DFT results

crystal  space group  system  observed  theory  remark  result
Pd2Pt2Al  I4/mmm  -  -  MS-PBEl  -  electronic DOS in a window of about ±0.2 eV centered on the Fermi energy 0.968 states/eV per atom
La5Ag4Sn  P4/mmm  shear strain of +2.25% between the [110] and [001] directions  -  r²SCAN  -  average nearest-neighbor distance 3.277 Å; shortest Sn–X distance (X in the first shell) 3.342 Å; d_max from Sn to its first coordination shell 4.041 Å
Li8SnPbO8  Amm2  -  -  HSE  -  average volume per atom 10.7 Å^3/atom
NbRh2Zn  I4/mmm  -  -  GGA-PBEsol  -  bulk modulus B0 233 GPa
beta′-TaRu  -  -  volume 15.96 Å³/atom (diffraction)  GGA-PBEsol  -  average volume per atom 15.5 Å^3/atom
Pt2In  P63/mmc  +2% biaxial (0001) strain at constant perpendicular cell length  -  WC  -  electronic DOS in a window of about ±0.2 eV centered on the Fermi energy 0.374 states/eV per atom; strain-induced change in total energy 19.79 meV per atom; mean in-plane stress σ∥ (positive = tensile) 8.760 GPa
Li2Sc2SiS6  Cc  -  -  MACE-MPA-0+D3(BJ) (machine-learned potential)  doubtful: it relaxed to a cell whose proportions differ from the given one's by over 8%; without LO-TO splitting  highest phonon wavenumber at q = 0 (without LO–TO splitting) 545 cm⁻¹
NbWMoS6  P3m1  -  -  rev-vdW-DF2  -  electronic DOS in a window of about ±0.2 eV centered on the Fermi energy 0.303 states/eV per atom
Al5NPSb3  Cm  -  -  r²SCAN  -  heat of formation -0.35 eV atom⁻¹
Cu4NiSn  C2  -  -  MACE-MPA-0 (machine-learned potential)  -  polycrystalline shear modulus in the Voigt-Reuss-Hill approximation 39.72 GPa; E_VRH 107.9 GPa; Poisson's ratio (Voigt–Reuss–Hill average) 0.358; longitudinal acoustic velocity (polycrystalline average) 4.474 km/s; vt (polycrystal) 2.106 km/s; θD^el 297.6 K
CrB-type NbB  -  (010)-plane biaxial strain: +3%  -  r²SCAN-L  -  reflectance (589 nm) 51.30 %; refractive index at 589 nm 3.176; k at 589 nm 2.941; refractive index at 193 nm 1.834; k at 193 nm 2.302
Ni2In-type MnFeGe  P63/mmc  -  a = 4.104, c = 5.223 Å (MnGeNi type, hexagonal)  r²SCAN  -  cell length a 4.182 Å; unit-cell parameter c 5.275 Å; crystal density 7.622 g cm⁻³; average nearest-neighbor distance 2.489 Å
USn  R-3m  uniaxial strain ∥ [0001]: +1.6%  -  r²SCAN  -  electronic DOS in a window of about ±0.2 eV centered on the Fermi energy 1.272 states/eV per atom; mean Fermi velocity ⟨vF⟩ 3.284 10⁵ m/s; spin polarization near the Fermi level 64.04 %; maximum local spin moment 2.050 Bohr magnetons; strain-induced change in total energy 3.376 meV per atom; uniaxial stress σ (positive in tension) 2.724 GPa
Fe3Al  Fm-3m  +0.75% uniaxial strain along [110]  unstrained Fe3Al (Fm-3m): ordered moment 2.14 μB (for Fe, Fe I site)  LDA (VWN)  -  electronic DOS in a window of about ±0.2 eV centered on the Fermi energy 1.031 states/eV per atom; mean Fermi velocity ⟨vF⟩ 2.063 10⁵ m/s; spin polarization near the Fermi level -13.34 %; maximum local spin moment 2.273 Bohr magnetons
NaAuTe2  C2/m  +2% biaxial (001) strain at constant perpendicular cell length  -  GGA-PBEsol  -  electronic DOS in a window of about ±0.2 eV centered on the Fermi energy 0.189 states/eV per atom; mean Fermi velocity ⟨vF⟩ 8.145 10⁵ m/s; strain-induced change in total energy 5.675 meV per atom; mean in-plane stress σ∥ (positive = tensile) 1.441 GPa
NaAg3HfTe4  P-43m  -  -  rev-vdW-DF2  -  computed minimum vertical band gap 1.915 eV
CdZn7O8  P3m1  -  -  HSE  -  cell length a 3.291 Å; unit-cell parameter c 21.40 Å; crystal density 5.775 g cm⁻³; average nearest-neighbor distance 1.993 Å; shortest Zn–X distance (X in the first shell) 1.971 Å; d_max from Zn to its first coordination shell 1.999 Å
Pt3Fe3Cu2  Cmmm  -  -  PET-OMat-S (machine-learned potential)  -  polycrystalline shear modulus in the Voigt-Reuss-Hill approximation 65.04 GPa; E_VRH 173.7 GPa; Poisson's ratio (Voigt–Reuss–Hill average) 0.335; longitudinal acoustic velocity (polycrystalline average) 4.410 km/s; vt (polycrystal) 2.196 km/s; θD^el 307.8 K
orthorhombic Ti3Sn  -  -4.5% biaxial (001) strain at constant perpendicular cell length  -  GGA-PBEsol  -  electronic DOS in a window of about ±0.2 eV centered on the Fermi energy 0.867 states/eV per atom; strain-induced change in total energy 72.78 meV per atom; mean in-plane stress σ∥ (positive = tensile) -16.69 GPa
CoPd7  Fm-3m  -  -  SevenNet-0 (machine-learned potential)  -  softest optical mode frequency at q = 0 (negative if unstable) 46.85 cm⁻¹
RbMg2Zn2Bi3  R-3m  -  -  r²SCAN  -  average volume per atom 31.1 Å^3/atom
CrGa  P21  -  -  r²SCAN  -  magnetic moment per atom 0.00 μ_B/atom
TiIr  P4/mmm  uniaxial strain ∥ [110]: -1.6%  unstrained TiIr (phase not stated): band gap 0 eV (a metal, no gap)  HSEsol  -  computed E_gap 0.00 eV
Fe5B2  C2/c  -  -  GGA-PBEsol  -  longitudinal acoustic velocity (polycrystalline average) 7.001 km/s; vt (polycrystal) 3.814 km/s; θD^el 603.6 K
Ba3Ti2O7  Imm2  -3% biaxial (010) strain at constant perpendicular cell length  -  GGA-PBEsol  -  computed minimum vertical band gap 1.980 eV
AuAg2In2  I4mm  -  -  r²SCAN  -  heat of formation -0.06 eV atom⁻¹
BeZnO2  I-42d  -  -  BEEF-vdW  -  heat of formation -2.09 eV atom⁻¹
Ba3BiAs4  Immm  -  -  SevenNet-l3i5 (machine-learned potential)  without LO-TO splitting  highest phonon wavenumber at q = 0 (without LO–TO splitting) 233 cm⁻¹
Sc3Sn  Pm-3m  at the lattice parameters of Ti3Sn  -  OFR2  -  electronic DOS in a window of about ±0.2 eV centered on the Fermi energy 1.517 states/eV per atom; mean Fermi velocity ⟨vF⟩ 2.190 10⁵ m/s
RhCo3N  Pm-3m  -  -  r²SCAN  -  electronic DOS in a window of about ±0.2 eV centered on the Fermi energy 0.926 states/eV per atom; spin polarization near the Fermi level -83.24 %; polycrystalline shear modulus in the Voigt-Reuss-Hill approximation 107.2 GPa; E_VRH 280.6 GPa; elastic stiffness coefficient c11 399.2 GPa; elastic stiffness coefficient c12 166.1 GPa
IrPt5Cu4  P4/mmm  -  -  GGA-PBEsol  -  average volume per atom 13.5 Å^3/atom
TiMoReS6  P3m1  P = 1 GPa  -  r²SCAN  -  computed E_gap 0.00 eV